Computed values

GGA-PBEsol gives SiGa (space group I$\bar{4}$m2) a DOS near E$_{F}$ (about ±0.2 eV) of 0.426 states/eV per atom and a mean Fermi velocity ⟨v$_{F}$⟩ of 11.66 10⁵ m/s.
HSE06@PBE predicts that orthorhombic silicon diselenide (ε$_{biax}$ = -1.5% in the (100) plane) has a computed minimum vertical band gap of 2.763 eV.
GGA-PBE gives ordered IrPdGe$_{0.5}$Si$_{0.5}$ (space group P3m1) (ε$_{biax}$ = +1.5% in the (10$\bar{1}$0) plane) an atomic volume of 15 A^3/atom.
RPBE gives TaTiSi$_{2}$ (space group Cmmm) (ε$_{biax}$ = -3% in the (001) plane) a computed energy band gap of 0.0 eV.
LDA predicts that δ-tungsten mononitride (under uniaxial strain of +3.6% in the [1$\bar{1}$00] direction) (remark: without LO-TO splitting) has a highest optical phonon frequency at Γ of 489 1/cm.
GGA-PBE gives SrC2-II (space group C2/c) (-3% uniaxial strain along [001], other dimensions held) a static dielectric constant κ of 9.
WC gives chalcopyrite zinc tin arsenide an atomic volume of 25 A^3/atom. In the lab, it shows a volume of 25.04 Å³/atom (diffraction).
GLLB-SC predicts that PbCd2SSe2 (space group P-3m1) has an effective mass of electrons of 0.22 m_e.
LDA predicts that AlB2-type tantalum diboride (space group P6/mmm) ((0001) in-plane biaxial strain of +1.5%, no out-of-plane cell relaxation) has a lowest zone-center optical phonon frequency (negative if imaginary) of 393.9 1/cm.
rev-vdW-DF2 gives BiTiO$_{3}$ (space group P4mm) a DOS near E$_{F}$ (about ±0.2 eV) of 0.469 states/eV per atom, a spin polarization near the Fermi level of 31.27 % and a maximum site-projected spin moment of 0.392 μB.
GGA-PBEsol gives Be (space group P63/mmc) (+0.8% biaxial strain in the (0001) plane) an atomic volume of 8 A^3/atom. Experiment gives unstrained Be (P63/mmc) a volume of 8.11 Å³/atom (diffraction).
GGA-PBEsol predicts that Si3GeN4SeO (space group P1) has an atomic volume of 13 A^3/atom.
GGA-PBE gives cubic cadmium(II) fluoride a hole conductivity effective mass (directional harmonic mean) of 2.949 m_e.
r²SCAN gives TiO2 (space group P6222) an atomic volume of 20 A^3/atom. Experimentally, TiO2 (P42/mnm) has a volume of 10.41 Å³/atom (diffraction).
PET-OMat-S (machine-learned potential) gives Sn2GeSi (space group Pmm2) (+1% biaxial strain in the (001) plane) (remark: without LO-TO splitting) a highest optical phonon frequency at Γ of 320 1/cm.
PET-MAD-S 1.6 (machine-learned potential) gives TaWMo3P5 (space group P3m1) an atomic volume of 15 A^3/atom.